First-principles data

HfTi2VO8 [Cmmm], +1.6% biaxial strain in the (010) plane by GGA-PBE (remark: doubtful: the average over energy may be far from the value at the Fermi level itself, and can even change the other way) => density of states within about 0.4 eV of the Fermi level 0.268 states/eV per atom, spin polarisation near the Fermi level 94.89 %
proustite silver thioarsenite by MS2 => hole mass (harmonic mean over directions) 0.563 m_e
trigonal Al$_{2}$AsBi [P3m1] by GGA-PBE => energy of formation -0.13 eV/atom
SrCaO2 [R-3m], at 2 GPa by r²SCAN => volume 15.2 Å³/atom
cubic trinickel silicide (Ni$_{3}$Si) [Pm$\bar{3}$m], +1.2% biaxial strain in the (111) plane by GGA-PBEsol => volume 10.5 Å³/atom
cubic antiperovskite Ca$_{3}$SnO, +0.75% uniaxial strain along [001] by GGA-PBE => volume 22.9 Å³/atom; vs measured: unstrained Ca3SnO (Pm-3m): volume = 22.59 Å³/atom (diffraction)
hexagonal La$_{3}$Ag$_{3}$Si$_{2}$Ge [P$\bar{6}$], -0.5% biaxial strain in the (0001) plane by GGA-PBEsol (remark: doubtful) => density of states within about 0.2 eV of the Fermi level 0.197 states/eV per atom
LuScTaNbO8 [P2], +3% biaxial strain in the (010) plane by GGA-PBE => volume 12.6 Å³/atom
tetragonal CoNiIn$_{2}$ [P4/mmm], -2.4% biaxial strain in the (001) plane by RPBE => net moment 0.18 μB/atom
In2GaAs3 [Imm2] by GGA-PBE (remark: doubtful: it includes the strain energy of another functional's geometry) => energy of formation -0.26 eV/atom
cubic tungsten mononitride (WN) [F$\bar{4}$3m] by GGA-PBE => density of states within about 0.2 eV of the Fermi level 0.924 states/eV per atom, mean Fermi velocity 4.796 10⁵ m/s
tetragonal RuRhAl$_{2}$ [P4/mmm] by TPSS => density of states within about 0.2 eV of the Fermi level 0.417 states/eV per atom, mean Fermi velocity 5.377 10⁵ m/s